{"formula": "Ge7Si", "sg": "Cmm2", "case": "+1% biaxial strain in the (001) plane", "xc": "GFN1-xTB (tight binding)", "volume [Å³/atom]": 24.3}
{"formula": "BaCrSb2", "sg": "I4/mmm", "case": "at 6 GPa", "xc": "DFT (PBEsol)", "density of states within about 0.2 eV of the Fermi level [states/eV per atom]": 0.655, "largest spin moment on one atom [μB]": 2.829}
{"formula": "hexagonal WAs (tungsten arsenide)", "sg": "P63mc", "xc": "DFT-LDA", "density of states within about 0.2 eV of the Fermi level [states/eV per atom]": 0.980}
{"formula": "monoclinic ordered GeS0.25Se0.75", "sg": "Pm", "case": "at a pressure of 1 GPa", "xc": "HSE06 hybrid DFT", "calculated smallest direct gap [eV]": 1.514}
{"formula": "orthorhombic BaSnZr2O6 (barium tin zirconium oxide)", "sg": "Pmm2", "xc": "HSE06@PBE", "calculated band gap [eV]": 4.34}
{"formula": "monoclinic Ti3TaO8 (titanium tantalum oxide)", "sg": "P2/m", "xc": "MACE-MPA-0 (machine-learned potential)", "shear modulus (Hill average) [GPa]": 82.03, "Young's modulus (Hill average) [GPa]": 212.7, "Poisson's ratio (Hill average)": 0.296, "longitudinal speed of sound in a polycrystal [km/s]": 7.101, "transverse speed of sound in a polycrystal [km/s]": 3.820, "elastic Debye temperature [K]": 568.5}
{"formula": "triclinic Hf2ZrSi3O12", "sg": "P1", "xc": "DFT (PBEsol)", "remark": "doubtful", "hole mass (harmonic mean over directions) [m_e]": 2.304}
{"formula": "monoclinic ordered Cd0.25Hg0.25Zn0.5Te", "sg": "Cm", "xc": "HSE06@PBE", "calculated smallest direct gap [eV]": 1.049}
{"formula": "cubic ordered Mg0.75Zn0.25O", "sg": "Pm-3m", "xc": "MS2", "calculated smallest direct gap [eV]": 3.713}
{"formula": "cubic ordered Mg2Sn0.5Si0.5O4", "sg": "F-43m", "case": "(001) in-plane biaxial strain of -2.4%", "xc": "rigid-ion Morse (force field)", "energy relative to the unstrained cell [meV/atom]": 7.459, "mean in-plane stress, positive in tension [GPa]": -4.792}
{"formula": "NbS2 (niobium sulfide)", "case": "2D slab", "xc": "PET-OMat-S (machine-learned potential)", "lowest optical phonon at the zone centre (negative if imaginary) [cm⁻¹]": 209.4}
{"formula": "wurtzite AlAs", "sg": "P63mc", "measured": "AlAs (F-43m): volume 22.67 Å³/atom (diffraction)", "xc": "DFT (PBEsol)", "volume [Å³/atom]": 23.0}
{"formula": "orthorhombic ordered Hf0.25Zr0.75O2", "sg": "Amm2", "case": "(001) in-plane biaxial strain of -1.5%", "xc": "DFT (PBEsol)", "volume [Å³/atom]": 10.8}
{"formula": "CrSiTe3", "case": "2D slab", "xc": "HSE03", "largest spin moment on one atom [μB]": 3.349}
{"formula": "trigonal MoPtS4 (molybdenum platinum sulfide)", "sg": "P-3m1", "case": "+1% strain applied along the [0001] axis", "xc": "PBE+D3(BJ)", "mean transverse strain [%]": -0.083}
{"formula": "RhCo3", "sg": "Cmmm", "case": "+1.6% biaxial strain in the (010) plane", "xc": "DFT-LDA", "density of states within about 0.2 eV of the Fermi level [states/eV per atom]": 1.403, "spin polarisation near the Fermi level [%]": -50.30, "largest spin moment on one atom [μB]": 1.834}
{"formula": "tetragonal La2FeAlO6 (lanthanum iron aluminum oxide)", "sg": "P4/mmm", "xc": "PET-OMat-S (machine-learned potential)", "shear modulus (Hill average) [GPa]": 108.9, "Young's modulus (Hill average) [GPa]": 254.4, "elastic constant C11 [GPa]": 253.8, "elastic constant C12 [GPa]": 65.10, "elastic constant C13 [GPa]": 60.56, "elastic constant C33 [GPa]": 270.4}
{"formula": "B2 PtAl", "sg": "Pm-3m", "measured": "PtAl (P213): density 12.8 g/cm³ (X-ray)", "xc": "DFT (PBEsol)", "density [g/cm³]": 12.90, "mean distance to the nearest neighbour [Å]": 2.648, "lattice constant a [Å]": 3.058, "mean distance from the Pt site to its 8 nearest neighbours [Å]": 2.648}
{"formula": "monoclinic Sn4Ge3Si5", "sg": "Cm", "xc": "DFT (PBEsol)", "formation energy [eV/atom]": 0.19}
{"formula": "hcp Ag", "sg": "P63/mmc", "case": "(0001) in-plane biaxial strain of -1%", "measured": "unstrained Ag (P63/mmc): volume 17.81 Å³/atom (diffraction)", "xc": "SCC-DFTB (tight binding)", "volume [Å³/atom]": 19.2}
{"formula": "InGa3Al2N6", "sg": "P3m1", "xc": "DFT (PBE)", "calculated band gap [eV]": 1.09}
{"formula": "orthorhombic B3SbAs2", "sg": "Imm2", "xc": "WC", "calculated smallest direct gap [eV]": 1.460}
{"formula": "rhombohedral PdAuAgIn intermetallic", "sg": "R-3m", "xc": "DFT (PBE)", "density of states within about 0.2 eV of the Fermi level [states/eV per atom]": 0.315}
{"formula": "WMoSe4", "sg": "P-6m2", "xc": "PET-OMat-S+D3(BJ) (machine-learned potential)", "lowest optical phonon at the zone centre (negative if imaginary) [cm⁻¹]": 23.82}